calcite-type InBO3 was studied in GLLB-SC, where its calculated minimum direct energy gap equals 5.719 eV. Within DFT-PBEsol, CdAs2 in I4_122, no. 98 (+2% (110) biaxial strain, out-of-plane dimension fixed) (remark: doubtful: the gap is so narrow that the bands may be crossed or inverted) is found to have a calculated minimum direct energy gap of 0.753 eV. PbB2ZrO6 in R-3 (at 12 GPa) was studied in DD-r2SCANH, where its calculated minimum direct energy gap equals 6.167 eV. Within DFT-HSE06, K2TlPO4 in Imm2, no. 44 is found to have a calculated minimum direct energy gap of 5.059 eV and a median optical transition energy E_med of 11.20 eV. Within DFT-PBEsol, MgY2SiO6 in R-3, no. 148 is found to have a calculated minimum direct energy gap of 5.251 eV. Al8N4AsP3 in Cm, no. 8 was studied in DFT-HSE06, where its calculated minimum direct energy gap equals 0.723 eV. SrAg2SnS4 in I222 (-2.4% uniaxial strain along [010], other dimensions held) was studied in N12-SX, where its calculated minimum direct energy gap equals 1.829 eV. ilmenite-type ZnSnO3 in R-3, no. 148 (+2.25% shear deformation between [11-20] and [0001]) was studied in DFT (LDA), where its calculated minimum direct energy gap equals 1.536 eV. Experimentally, unstrained ZnSnO3 (R-3) has an optical gap of 3.7 eV (at an unstated temperature, by optical absorption). C4H10 in P2_1/c, no. 14 (under biaxial strain of -2.4% in the (001) plane) was studied in SCAN0, where its calculated minimum direct energy gap equals 9.547 eV. ZrTeSe4 in C2/m (-3% biaxial strain in the (100) plane) was studied in evGW0@r2SCAN, where its calculated minimum direct energy gap equals 1.009 eV. Rb2CdSiTe4 in I-42m was studied in DFT-HSE06, where its calculated minimum direct energy gap equals 2.161 eV and its directional harmonic mean hole mass ⟨1/mh*⟩⁻¹ equals 0.621 m_0. C2As2F12N2Te4 in P2_1/c, no. 14 was studied in HSE06+D3, where its calculated minimum direct energy gap equals 2.209 eV. BaTiO3 in Amm2, no. 38 was studied in DFT-PBEsol, where its calculated minimum direct energy gap equals 2.373 eV. Measurements on BaTiO3 (P4mm) find a smallest direct gap of 3.05 eV (298 K, optical absorption). Within DFT-HSE06, AgCdPS4 in I-4 is found to have a calculated minimum direct energy gap of 3.678 eV and a directional harmonic mean hole mass ⟨1/mh*⟩⁻¹ of 0.773 m_0. Within GW (G0W0 from HSE06), HfSiO4 in F-43m is found to have a calculated minimum direct energy gap of 7.611 eV. Within DFT-PBEsol, CdZnTe2 in P-4m2, no. 115 is found to have a calculated minimum direct energy gap of 0.827 eV.